Simulation summary

[HSE06] β-quartz GeO2 [P6222]: crystal density = 3.527 g/cm3, ⟨dNN⟩ = 1.727 Å, unit-cell parameter a = 5.382 Å, lattice constant c = 5.891 Å, Ge-site bond length averaged over the 4 nearest neighbours = 1.727 Å; vs experimental value: GeO2 (amorphous): density = 3.65 g/cm³ (293 K)
[r2SCAN] Hg4AgAl3 [P4/mmm]: crystal density = 10.36 g/cm3, ⟨dNN⟩ = 3.011 Å, unit-cell parameter a = 3.074 Å, lattice constant c = 16.82 Å, Hg-site bond length averaged over the 12 nearest neighbours = 3.040 Å
[PBEsol] Fe2AuNi4 [Imm2]: crystal density = 11.05 g/cm3, ⟨dNN⟩ = 2.432 Å, unit-cell parameter a = 2.574 Å, b-axis lattice constant = 3.522 Å, lattice constant c = 18.02 Å, Au-site bond length averaged over the 12 nearest neighbours = 2.643 Å
[PBEsol] InAlTe2 [I4/mcm]: crystal density = 5.715 g/cm3, ⟨dNN⟩ = 2.818 Å, unit-cell parameter a = 8.321 Å, lattice constant c = 6.663 Å, Te-site bond length averaged over the 2 nearest neighbours = 2.647 Å
[PBEsol] M'-YTaO4 [P2/c]: crystal density = 7.630 g/cm3, ⟨dNN⟩ = 1.978 Å, unit-cell parameter a = 5.105 Å, b-axis lattice constant = 5.422 Å, lattice constant c = 5.287 Å, conventional unit-cell parameter β = 96.74 °; vs experimental value: a = 5.295, b = 5.46, c = 5.108 Å (M' monoclinic, 300 K, P2/a setting, powder XRD, on the paper's own axes); YTaO4 (M' monoclinic, P2/c): density = 7.55 g/cm³ (lightly doped phosphor)
[r2SCAN] Ba3SiO [Pm-3m]: crystal density = 4.917 g/cm3, ⟨dNN⟩ = 2.902 Å, unit-cell parameter a = 5.360 Å, Si-site bond length averaged over the 12 nearest neighbours = 3.790 Å
[r2SCAN] AuCu2Al [P4/mmm]: crystal density = 10.66 g/cm3, ⟨dNN⟩ = 2.673 Å, unit-cell parameter a = 3.781 Å, lattice constant c = 3.826 Å, Au-site bond length averaged over the 12 nearest neighbours = 2.684 Å
[r2SCAN] La2Li3AlPb4 [P-4m2]: crystal density = 7.814 g/cm3, ⟨dNN⟩ = 2.857 Å, unit-cell parameter a = 4.610 Å, lattice constant c = 11.54 Å, first-shell ⟨d⟩ at the Pb site = 2.778 Å
[r2SCAN] NbVNi8 [Pmmm]: crystal density = 8.951 g/cm3, ⟨dNN⟩ = 2.453 Å, unit-cell parameter a = 2.537 Å, b-axis lattice constant = 3.524 Å, lattice constant c = 12.73 Å, Nb-site bond length averaged over the 12 nearest neighbours = 2.615 Å
[r2SCAN] La3Pd4Hg4 [Immm]: crystal density = 10.67 g/cm3, ⟨dNN⟩ = 2.849 Å, unit-cell parameter a = 4.208 Å, b-axis lattice constant = 8.038 Å, lattice constant c = 15.13 Å, Hg-site bond length averaged over the 10 nearest neighbours = 3.116 Å
[r2SCAN] NbGaF3 [Pm-3m]: crystal density = 4.795 g/cm3, ⟨dNN⟩ = 2.294 Å, unit-cell parameter a = 4.237 Å, Ga-site bond length averaged over the 12 nearest neighbours = 2.996 Å
[r2SCAN] Cs3Ag3As2 [R-3m]: crystal density = 5.413 g/cm3, ⟨dNN⟩ = 3.012 Å, unit-cell parameter a = 6.472 Å, lattice constant c = 22.13 Å, Ag-site bond length averaged over the 2 nearest neighbours = 2.542 Å
[r2SCAN] Cd3PbTe4 [Pm-3m]: crystal density = 7.340 g/cm3, ⟨dNN⟩ = 3.101 Å, unit-cell parameter a = 6.203 Å, Cd-site bond length averaged over the 6 nearest neighbours = 3.101 Å
[r2SCAN] BaMgAg2Ta2O8 [P-3]: crystal density = 7.020 g/cm3, ⟨dNN⟩ = 2.012 Å, unit-cell parameter a = 5.694 Å, lattice constant c = 7.306 Å, Ta-site bond length averaged over the 4 nearest neighbours = 1.862 Å
[r2SCAN] Lu2NO [P4/mmm]: crystal density = 12.11 g/cm3, ⟨dNN⟩ = 2.348 Å
[PBEsol] BaMnSb [P4/nmm] (remark: not the ground state): crystal density = 6.159 g/cm3, ⟨dNN⟩ = 2.976 Å, unit-cell parameter a = 4.715 Å, lattice constant c = 7.618 Å, Sb-site bond length averaged over the 4 nearest neighbours = 2.763 Å
[r2SCAN] TiPdNi4 [F-43m], -1.2% uniaxial strain along [001]: crystal density = 9.049 g/cm3, ⟨dNN⟩ = 2.449 Å, shortest bond length from Ti to its first coordination sphere = 2.708 Å, maximum first-shell Ti–neighbour separation r_max = 2.852 Å, avg. transverse strain εT = 0.382 %
[HSE06] KIrSe2 [P-3m1]: crystal density = 7.000 g/cm3, ⟨dNN⟩ = 2.710 Å, unit-cell parameter a = 3.844 Å, lattice constant c = 7.218 Å, Se-site bond length averaged over the 3 nearest neighbours = 2.521 Å
[r2SCAN] AgMnSi [P4/nmm]: crystal density = 7.012 g/cm3, ⟨dNN⟩ = 2.445 Å, unit-cell parameter a = 3.830 Å, lattice constant c = 6.164 Å, Ag-site bond length averaged over the 9 nearest neighbours = 2.822 Å
[r2SCAN] Sc6Zn5Si [Cmmm]: crystal density = 4.724 g/cm3, ⟨dNN⟩ = 2.826 Å, unit-cell parameter a = 4.692 Å, b-axis lattice constant = 14.13 Å, lattice constant c = 6.624 Å, Si-site bond length averaged over the 14 nearest neighbours = 3.082 Å
[PBEsol] FeMn2Pt3 [P3m1] (remark: not the ground state): crystal density = 14.81 g/cm3, ⟨dNN⟩ = 2.607 Å, unit-cell parameter a = 2.749 Å, lattice constant c = 12.87 Å, Mn-site bond length averaged over the 12 nearest neighbours = 2.692 Å
[PBEsol] CsFeSb [P4/nmm], at 2 GPa: crystal density = 6.381 g/cm3, ⟨dNN⟩ = 2.865 Å, shortest bond length from Cs to its first coordination sphere = 3.524 Å, maximum first-shell Cs–neighbour separation r_max = 3.524 Å, volumetric strain = -26.19 %
[PBEsol] Li2AgTaSeS3 [Cc]: crystal density = 3.797 g/cm3, ⟨dNN⟩ = 2.312 Å, unit-cell parameter a = 12.06 Å, b-axis lattice constant = 11.20 Å, lattice constant c = 6.318 Å, conventional unit-cell parameter β = 101.7 °
[HSE06] PbZn2O3 [Immm]: crystal density = 8.455 g/cm3, ⟨dNN⟩ = 2.127 Å, unit-cell parameter a = 3.373 Å, b-axis lattice constant = 4.260 Å, lattice constant c = 10.55 Å, Pb-site bond length averaged over the 8 nearest neighbours = 2.720 Å